DFT results

At the the RPA on the bulk modulus (on r2SCAN's orbitals) level, anti-ThCr2Si2-type La2BiO2 shows a RPA bulk modulus of 67.9 GPa.
At the the RPA on the bulk modulus (on PBEsol's orbitals) level, tetragonal K2NaOBr (space group P4/mmm, tetragonal) shows a RPA bulk modulus of 24.5 GPa.
According to the RPA on the bulk modulus (on r2SCAN's orbitals), tetragonal Zn2ZrO4 (space group P4_322, tetragonal) has a RPA bulk modulus of 173 GPa.
At the the RPA on the bulk modulus (on r2SCAN's orbitals) level, monoclinic IrSb2 (space group P2_1/c, monoclinic) shows a RPA bulk modulus of 124 GPa.
At the the RPA on the bulk modulus (on r2SCAN's orbitals) level, tetragonal Ag2BeSiS4 (space group I-4, tetragonal) shows a RPA bulk modulus of 76 GPa.
At the the RPA on the bulk modulus (on r2SCAN's orbitals) level, monoclinic LiLa(CN2)2 (space group P2_1/m, monoclinic) shows a RPA bulk modulus of 85.1 GPa.
According to the RPA on the bulk modulus (on r2SCAN's orbitals), Mg2ZrO4 (space group P4322) has a RPA bulk modulus of 146 GPa.
According to the RPA on the bulk modulus (on r2SCAN's orbitals), orthorhombic NbMoC (space group Fdd2, orthorhombic) has a RPA bulk modulus of 273 GPa.
At the the RPA on the bulk modulus (on r2SCAN's orbitals) level, orthorhombic ordered Mg0.5Hg0.5Se (space group Pmn2_1, orthorhombic) shows a RPA bulk modulus of 47.9 GPa.
According to the RPA on the bulk modulus (on r2SCAN's orbitals), tetragonal Mo3Si4 (space group I4/mmm, tetragonal) has a RPA bulk modulus of 219 GPa.
According to the RPA on the bulk modulus (on r2SCAN's orbitals), cubic Zr6PdZn (space group Pm-3, cubic) has a RPA bulk modulus of 110.2 GPa.
At the the RPA on the bulk modulus (on r2SCAN's orbitals) level, tetragonal Al2TeS2 (space group I4_1md, tetragonal) shows a RPA bulk modulus of 31.5 GPa.
At the the RPA on the bulk modulus (on r2SCAN's orbitals) level, hexagonal Sc2BiAs (space group P6_3/mmc, hexagonal) shows a RPA bulk modulus of 77.7 GPa.
At the the RPA on the bulk modulus (on r2SCAN's orbitals) level, cubic Zr3Pd4Bi4 (space group P-43m, cubic) shows a RPA bulk modulus of 107.8 GPa.
At the the RPA on the bulk modulus (on r2SCAN's orbitals) level, Pt3Si (space group C2/m) shows a RPA bulk modulus of 233 GPa.
According to the RPA on the bulk modulus (on r2SCAN's orbitals), ScTe (space group P63/mmc) has a RPA bulk modulus of 69.9 GPa.
According to the RPA on the bulk modulus (on r2SCAN's orbitals), InAl3N4 (space group Cm) has a RPA bulk modulus of 185 GPa.
According to the RPA on the bulk modulus (on r2SCAN's orbitals), BeAl2SiN4 (space group Pc) has a RPA bulk modulus of 219 GPa.
At the the RPA on the bulk modulus (on r2SCAN's orbitals) level, monoclinic Hf4CO (space group P2_1/c, monoclinic) shows a RPA bulk modulus of 191 GPa.
According to the RPA on the bulk modulus (on r2SCAN's orbitals), sulvanite-type Cu3NbS4 has a RPA bulk modulus of 42.3 GPa.
At the the RPA on the bulk modulus (on r2SCAN's orbitals) level, Mg2GeSiP4 (space group I-4) shows a RPA bulk modulus of 77.4 GPa.
At the the RPA on the bulk modulus (on r2SCAN's orbitals) level, orthorhombic Ca2Ga2O5 (space group Ima2, orthorhombic) shows a RPA bulk modulus of 147 GPa.
According to the RPA on the bulk modulus (on r2SCAN's orbitals), Hf2CS MAX phase has a RPA bulk modulus of 188 GPa.
According to the RPA on the bulk modulus (on r2SCAN's orbitals), tetragonal Th2Ni3P4 (space group P-4m2, tetragonal) has a RPA bulk modulus of 159 GPa.
According to the RPA on the bulk modulus (on r2SCAN's orbitals), orthorhombic BaPd2Sn (space group Pmmn, orthorhombic) has a RPA bulk modulus of 55.6 GPa.
According to the RPA on the bulk modulus (on r2SCAN's orbitals), half-Heusler ScPdBi has a RPA bulk modulus of 99.2 GPa.
At the the RPA on the bulk modulus (on r2SCAN's orbitals) level, hexagonal Cu3Sn (space group P6_3/mmc, hexagonal) shows a RPA bulk modulus of 123 GPa. In experiments on Cu3Sn (Pmmn), the bulk modulus is 113.8 GPa (ultrasonic pulse-echo).
According to the RPA on the bulk modulus (on r2SCAN's orbitals), orthorhombic ZrGe2 (space group Cmcm, orthorhombic) has a RPA bulk modulus of 120.1 GPa.
At the the RPA on the bulk modulus (on r2SCAN's orbitals) level, orthorhombic W2Si (space group Fddd, orthorhombic) shows a RPA bulk modulus of 292.8 GPa.
According to the RPA on the bulk modulus (on r2SCAN's orbitals), Cu2AlBS4 (space group I-4) has a RPA bulk modulus of 98 GPa.
According to the RPA on the bulk modulus (on r2SCAN's orbitals), monoclinic La2ZnPdO6 (space group P2_1/c, monoclinic) has a RPA bulk modulus of 156.7 GPa.
At the the RPA on the bulk modulus (on r2SCAN's orbitals) level, rhombohedral ordered Mg0.5Cd0.5O (space group R-3m, rhombohedral) shows a RPA bulk modulus of 156 GPa.